{"compound": "HfWTi2Si4", "space_group": "Pm, No. 6", "system": "-1% strain applied along the [010] axis", "method": "PET-OMAD-S (machine-learned potential)", "volume [Å³ per atom]": 15}
{"compound": "ordered Cd0.5Zn0.5Ga2O4", "space_group": "C2/m, No. 12", "system": "(001) in-plane biaxial strain of +1%", "method": "DFT (PBE)", "longest center-to-vertex distance in the Zn coordination polyhedron [angstrom]": 2.199, "lattice strain Δd/d0 of the (001) planes [%]": -0.780}
{"compound": "Ir2Ag2AlAs", "space_group": "P4mm, No. 99", "method": "DFT (PBEsol)", "volume [Å³ per atom]": 17}
{"compound": "ordered In0.5AlGa0.5O3", "space_group": "R3, No. 146", "system": "(0001) in-plane biaxial strain of +3%", "method": "BLYP+D3(BJ)", "conduction-band effective mass [m₀]": 0.28}
{"compound": "BaHgPbSe3", "space_group": "P-6, No. 174", "system": "under an applied pressure of 2 GPa", "method": "DFT (PBE)", "mass per unit volume [g/cc]": 6.778, "average nearest-neighbor distance [angstrom]": 2.914, "shortest Se–neighbor distance in the first coordination shell [angstrom]": 2.835, "longest center-to-vertex distance in the Se coordination polyhedron [angstrom]": 2.835, "ΔV/V0 [%]": -24.97}
{"compound": "BaPbZr2O6", "space_group": "Pmm2, No. 25", "method": "LAK", "volume [Å³ per atom]": 15}
{"compound": "ordered CdTe0.75Se0.25", "space_group": "P-43m, No. 215", "method": "DFT (r2SCAN)", "conduction-band effective mass [m₀]": 0.09}
{"compound": "cubic perovskite BaSnO3", "method": "RPBE", "volume [Å³ per atom]": 15, "measured": "volume = 13.87 Å³/atom (diffraction)"}
{"compound": "ordered Ge2.5Si0.5N4", "space_group": "I-4, No. 82", "system": "under +6.75% shear between [100] and [001]", "method": "DFT (PBEsol)", "calculated direct gap Eg,dir [eV]": 1.709}
{"compound": "ordered Ge0.5Si0.5O2", "space_group": "P2, No. 3", "system": "at the lattice parameters of SnSiO4", "method": "GLLB-SC", "calculated bandgap energy [eV]": 6.9}
{"compound": "SrHF", "space_group": "F-43m, No. 216", "method": "DFT (LDA)", "hole conductivity effective mass (directional harmonic mean) [m₀]": 6.305}
{"compound": "half-Heusler HoAuSn", "system": "(001) in-plane biaxial strain of +3%", "method": "DFT (PBEsol)", "magnetization M [μB/atom]": 1.2}
{"compound": "AlB2P3", "space_group": "P-6m2, No. 187", "method": "DFT (LDA)", "calculated bandgap energy [eV]": 0.0}
{"compound": "ordered Ge0.125Si0.875", "space_group": "P3m1, No. 156", "method": "PET-MAD-S 1.6 (machine-learned potential)", "remark": "without LO-TO splitting", "top zone-centre optical mode [1/cm]": 500}
{"compound": "NbWSi4", "space_group": "Amm2, No. 38", "system": "(010) in-plane biaxial strain of +1.5%", "method": "DFT (PBE)", "longest center-to-vertex distance in the Nb coordination polyhedron [angstrom]": 2.776, "lattice strain Δd/d0 of the (010) planes [%]": -1.423}
{"compound": "LaLuAl2O6", "space_group": "I-42m, No. 121", "method": "DFT (PBEsol)", "volume [Å³ per atom]": 10}